InTe (I4/mcm): theory against experiment

Lattice constant a
- calculated, GGA-PBEsol: 8.308 Å
- measured: 8.437 Å (TlSe type, tetragonal)
- measured: 8.44 Å (tetragonal)

Lattice constant c
- calculated, GGA-PBEsol: 7.053 Å
- measured: 7.139 Å (TlSe type, tetragonal)
- measured: 7.136 Å
- measured: 7.141 Å (single crystal, 300 K, single-crystal X-ray diffraction)

Debye temperature
- calculated, LDA: 172 K
- calculated, GGA-PBEsol: 168.7 K
- measured: 169 K (single crystal, calorimetric, T^3 term of the specific heat)